{"compound": "ε-SnAg₃", "expt.": "volume 18.49 Å³/atom (diffraction)", "method": "PET-MAD-S 1.6 (machine-learned potential)", "volume per atom [Å³/atom]": 19}
{"compound": "Al₄P₂AsSb", "space_group": "Amm2", "method": "N12", "formation energy from the elements [eV atom⁻¹]": -0.3}